Benchmark for CsCr3O8 (Pnma)

Volume
- calculated, r²SCAN+U: 15.46 Å³/atom
- measured: 15.12 Å³/atom (diffraction)